r²SCAN-L predicts that a neutral Al vacancy defect (Vac_Al) (4-fold site) in CaAgAl6 [P4/mmm] (32 atoms/cell) has a density of states within about 0.4 eV of the Fermi energy of 0.284 states/eV per atom.

DFT (r2SCAN) gives P replacing Se (P_Se) (next to 3 Cu and 1 Hf) in Cu2HfSe2Te [P-1] (1 of 8 replaced) a ΔE_sub of 1.5 eV.

DFT (PBEsol) gives ScAgGe [P-6m2] a bulk modulus B0 of 99 GPa.

rMS-RPBEl predicts that neutral interstitial O (O_i) in HfTa5Mo6 [Immm] (24 atoms/cell) has a density of states within about 0.4 eV of the Fermi energy of 0.732 states/eV per atom.

DFT (r2SCAN) predicts that Bi replacing Re (Bi_Re) in Nb2WReSe8 [Pmm2] (1 of 4 replaced) has a density of states within about 0.4 eV of the Fermi energy of 0.310 states/eV per atom, a spin polarization near EF of -31.20 % and a maximum local spin moment of 0.512 μB.

HISS gives the (101) surface of Ti3Nb2Ru5 [P4/mmm] (6.0 Å film) (remark: doubtful: it includes the strain energy of another functional's geometry) a surface energy γ of 3.3 J/m2.

HISS gives ScInZnSe3 [Cmcm] a calculated energy band gap of 2.1 eV.

r²SCAN-L predicts that As replacing Te (As_Te) (site 3 of 4) in Cd3SeTe2 [Cm] (1 of 12 replaced) has a calculated largest energy gap near the Fermi level of 0.800 eV and a calculated E_gap (HOMO-LUMO) of 0.000 eV.

HLE17 predicts that Ti8GaC4 [I4/m] has a density of states within about 0.4 eV of the Fermi energy of 0.743 states/eV per atom.

SG4 gives Al substituting for Ge in SrLaAuGe [F-43m] (1 in 8) a density of states within about 0.4 eV of the Fermi energy of 0.373 states/eV per atom.

rev-vdW-DF2 predicts that Zn replacing Mg (Zn_Mg) (12-fold site) in Mg8YAg4 [C2/m] (1 of 16 replaced) has a density of states within about 0.4 eV of the Fermi energy of 0.473 states/eV per atom.

DFT (PBEsol) predicts that Ba4Li3AgHf2S10 [P1] has a formation energy per atom of -1.7 eV atom⁻¹.

MACE-MPA-0 (machine-learned potential) gives a Ga3BN3P(11-20) slab [P3m1] (6.4 Å thick) a surface energy γ of 1.1 J/m2.

hybrid DFT (HSE06) gives Au4InSn2 [Pbam] a density of states within about 0.4 eV of the Fermi energy of 0.300 states/eV per atom.

DFT (r2SCAN) gives the (001) surface of Mg2YGa4 [C2/c] (8.7 Å film) a work function φ of 3.9 eV.

HSE03 predicts that the (10-10) surface of NaN3 [R-3m] (10.5 Å film) has a VBM depth below vacuum of 4.7 eV.

MACE-MPA-0 (machine-learned potential) gives KNaO [Cmmm] a cell volume per atom of 22 Å3/atom.

DFT (PBEsol) predicts that Ti3CrPt12 [P4/mmm] has a lattice parameter a of 3.892 Å and a c-axis length of 15.57 Å.

DFT (r2SCAN) gives a neutral Hf vacancy defect (Vac_Hf) (site 1 of 2) in Hf2Zr2MoC5 [R3m] (30 atoms/cell) an average outward relaxation of the first-neighbor shell around the defect of 0.132 Å.

hybrid DFT (HSE06) gives In substituting for Au in ZrAu [P4/nmm] (1 in 16) a density of states within about 0.4 eV of the Fermi energy of 0.404 states/eV per atom.

hybrid DFT (HSE06) predicts that Ca3PBr2Cl [P4/mmm] has a Hill shear modulus of 26.48 GPa, an aggregate Young's modulus Y (VRH) of 64.98 GPa, a Ca3PBr3–Ca3PCl3 mixing energy (Pm-3m endmembers as reference) of 4.376 meV/atom, a polycrystalline Poisson's ratio ν (Hill average) of 0.227, a longitudinal wave velocity of the polycrystalline aggregate of 5.076 km s⁻¹ and a transverse elastic wave velocity in the polycrystal of 3.017 km s⁻¹.

DFT (PBEsol) gives AlGa3O4 [C2] a Ga–neighbour distance averaged over the 4 closest atoms of 2.037 Å and an Al–neighbour distance averaged over the 4 closest atoms of 1.894 Å.

PET-OMat-S (machine-learned potential) gives ReMoAu10 [Imm2] a formation energy per atom of 0.3 eV atom⁻¹.

DFT (PBEsol) predicts that the (001) surface of TaO2 [P21/c] (5.1 Å film) has a calculated energy band gap of 0.8 eV. In the lab, TaO2 (P42/mnm) shows a band gap of 0.3 eV (film, spectroscopic ellipsometry).